Simulation summary

DFT (PBE) predicts that cubic SrTiO3 (space group No. 221) (remark: without LO-TO splitting) has a highest optical phonon frequency at Γ of 509 cm-1. Experimentally, it has a highest zone-centre phonon of 544 cm⁻¹ (cubic perovskite, single crystal, 300 K, infrared ellipsometry).
PET-OMAD-S (machine-learned potential) gives GaAlSb2 (space group P3m1) (remark: without LO-TO splitting) a highest optical phonon frequency at Γ of 310 cm-1.
PET-OMat-S (machine-learned potential) predicts that rhombohedral Al2PAs (space group No. 160) (remark: without LO-TO splitting) has a highest optical phonon frequency at Γ of 408 cm-1.
DFT (PBEsol) gives orthorhombic CSiO4 (space group No. 65) (remark: without LO-TO splitting) a highest optical phonon frequency at Γ of 990 cm-1.